Computed values

At the Stillinger-Weber (force field) level, Cd2 Hg1 S3 [P3m1] shows a bulk modulus of 63 GPa.
At the rev-vdW-DF2 level, Li2Ni3F8 [R-3m] shows a density of 3.858 g/cm³, a mean distance to the nearest neighbour of 2.009 Å, a lattice constant a of 5.898 Å, a lattice constant c of 14.65 Å and a mean distance from the Ni site to its 6 nearest neighbours of 2.010 Å.
At the GGA-PBEsol level, Cu1 Ni1 [P-6m2] shows an energy of formation of 0.0 eV per atom.
At the r²SCAN level, NaBr [P63/mmc] (started as wurtzite) shows an energy relative to the CsCl type structure of -107.2 meV/atom.
At the PET-OMAD-S (machine-learned potential) level, pyrochlore In2Ge2O7 (under 6 GPa) shows a volume of 10 Å³ per atom. When In2Ge2O7 (C2/m) at ambient pressure is measured, the volume is 12.54 Å³/atom (diffraction).
According to PBE+rVV10L, L21 Co2FeAl (uniaxial strain ∥ [001]: +1%) (remark: doubtful) has a density of states within about 0.2 eV of the Fermi level of 0.255 states/eV per atom and a spin polarisation near the Fermi level of 69.21 %.
At the GGA-PBE level, Co1 Ni1 Si3 Ti1 [R3m] ((0001)-plane biaxial strain: +2%) shows a density of states within about 0.2 eV of the Fermi level of 0.469 states/eV per atom, an energy relative to the unstrained cell of 8.232 meV/atom and a mean in-plane stress, positive in tension of 4.876 GPa.
At the GGA-PBEsol level, sulvanite Cu3NbS4 shows a hole mass (harmonic mean over directions) of 0.746 m_e.
According to PBE+U, F9 K3 Mn2 [P1] has a lattice constant a of 6.027 Å, a lattice constant b of 6.035 Å and a lattice constant c of 14.78 Å.
According to GGA-PBE, Ba2 O6 Sn1 Ti1 [Amm2] has a theoretical band gap of 1.8 eV.
According to GGA-PBE, B2NSb [P3m1] has a density of 5.342 g/cm³, a mean distance to the nearest neighbour of 1.794 Å, a lattice constant a of 3.228 Å, a lattice constant c of 5.422 Å and a mean distance from the Sb site to its 4 nearest neighbours of 2.203 Å.
At the SCAN level, Ba1 Pt5 [P6/mmm] ((0001)-plane biaxial strain: -1.5%) shows a density of states within about 0.2 eV of the Fermi level of 0.519 states/eV per atom.